Benchmark for ZrCu2Zn (Fm-3m)

### Lattice constant a
| source | value | notes |
|---|---|---|
| r2SCAN | 6.161 Å | calculated |
| PBEsol | 6.128 Å | calculated |
| lab | 6.18 Å | diffraction |

### Volume
| source | value | notes |
|---|---|---|
| r²SCAN+SOC | 14.61 Å³/atom | calculated |
| r²SCAN+D3(BJ) | 14.32 Å³/atom | calculated |
| HSE06 | 14.93 Å³/atom | calculated |
| HSEsol | 14.44 Å³/atom | calculated |
| LDA | 13.84 Å³/atom | calculated |
| WC | 14.21 Å³/atom | calculated |
| mBEEF | 14.62 Å³/atom | calculated |
| PBEsol | 14.35 Å³/atom | calculated |
| rSCAN | 14.61 Å³/atom | calculated |
| PET-OMAD-S (machine-learned potential) | 14.35 Å³/atom | calculated |
| r²SCAN+rVV10 | 14.44 Å³/atom | calculated |
| vdW-DF-C09 | 14.14 Å³/atom | calculated |
| PBE | 15.04 Å³/atom | calculated |
| r2SCAN | 14.61 Å³/atom | calculated |
| lab | 14.75 Å³/atom | diffraction |